Computed values

DFT-r2SCAN predicts that MoAlB4 (space group P6/mmm) has a density of states N(E) averaged over approximately EF ± 0.2 eV of 0.372 states/eV per atom, a G_VRH of 147.9 GPa, a Young's modulus (Voigt–Reuss–Hill average) of 369.3 GPa, a single-crystal elastic constant C11 of 603.5 GPa, a single-crystal elastic constant C12 of 161.1 GPa and a single-crystal elastic constant C13 of 64.30 GPa.
MACE-MPA-0 (machine-learned potential) predicts that Ga2Ge2O7 (space group Fd-3m) has a polycrystalline Poisson's ratio ν (Hill average) of 0.383, a longitudinal wave velocity of the polycrystalline aggregate of 6.291 km s⁻¹, a transverse sound velocity vt of the polycrystalline aggregate of 2.744 km s⁻¹ and a Debye temperature from elastic constants of 429.2 K.
DFT-PBEsol predicts that rhombohedral Lu2C3N6 (space group R-3c, rhombohedral) (-0.8% strain applied along the [1-100] axis) (remark: without LO-TO splitting) has a highest-frequency Γ mode without LO–TO splitting of 2246 1/cm. Measurements on unstrained Lu2C3N6 (R-3c) find a highest zone-centre phonon of 2080 cm⁻¹ (infrared).
DFT-HSE06 gives w-BN (remark: doubtful: it includes the strain energy of another functional's geometry) a formation enthalpy of -1.27 eV/atom. As measured, it has a formation enthalpy of -263.2 kJ/mol (powder, 298.15 K, fluorine bomb calorimetry).
DFT-PBEsol predicts that tetragonal TiNi4 (space group I4/m, tetragonal) (remark: without LO-TO splitting) has a highest-frequency Γ mode without LO–TO splitting of 261 1/cm.
DFT-HSE06 gives cubic MgYPd4 (space group F-43m, cubic) a calculated VBM–CBM gap of 0.00 eV.
DFT-HSE06 gives rhombohedral Rb2KAu3Bi2 (space group R-3m, rhombohedral) a calculated VBM–CBM gap of 1.49 eV.
PET-MAD-S 1.6 (machine-learned potential) gives rhombohedral Ca2MgAl3 (space group R-3m, rhombohedral) a lowest ω_opt(Γ) (< 0 if imaginary) of 150.1 1/cm.